| compound | space group | system | method | remark | result | observed |
|---|---|---|---|---|---|---|
| AuIn | P4/mmm | - | r2SCAN | - | density of states within about 0.2 eV of the Fermi level 0.261 states/eV per atom; mean Fermi velocity 13.52 10⁵ m/s | - |
| fluorite-type silica | - | - | GW (G0W0 from PBE) | - | computed smallest direct gap 3.437 eV | SiO2 (P42/mnm): optical gap = 8.75 eV (single crystal, 290 K, optical absorption threshold) |
| Cs2LiInCl6 | P4/mmm | -0.8% biaxial strain in the (001) plane | PBEsol | - | volume 27.6 Å³ per atom | unstrained Cs2LiInCl6 (R-3m): volume = 28.02 Å³/atom (diffraction) |
| B4P2AsSb | Pmm2 | ε_[001] = +2%, uniaxial | r2SCAN | without LO-TO splitting | top optical phonon 728 cm⁻¹ | - |
| Fe-Pt-Co compound Fe3Pt2Co3 | P-4m2 | +1% (001) biaxial strain | revPBE | - | density of states within about 0.2 eV of the Fermi level 0.974 states/eV per atom; spin polarisation near the Fermi level -63.33 %; largest spin moment on one atom 2.807 μB | - |
| TaNb3S4Se4 | P3m1 | - | GFN1-xTB (tight binding) | - | computed band gap 0.00 eV | - |
| Sn2GeSi5 | Cm | ε_[100] = +1%, uniaxial | MACE-MPA-0 (machine-learned potential) | - | energy relative to the unstrained cell 0.658 meV/atom; uniaxial stress, positive in tension 0.875 GPa | - |
| Zr2TiS3Se3 | P3m1 | - | MACE-MPA-0+D3(BJ) (machine-learned potential) | without LO-TO splitting | top optical phonon 324 cm⁻¹ | - |
| NbW2Ge3Si3 | I4mm | - | PET-OMAD-S (machine-learned potential) | - | volume 14.5 Å³ per atom | - |
| Pb2ZrGeO6 | Amm2 | - | LDA | - | hole mass (harmonic mean over directions) 0.530 m_e | - |
| PbGe2SiO8 | C2 | keeping the SnGe2SiO8 lattice | HSE06@PBE | - | computed smallest direct gap 3.229 eV | - |
| SrPbZrTiO6 | Pmm2 | - | PBEsol | doubtful | mean electron mass 0.75 electron masses | - |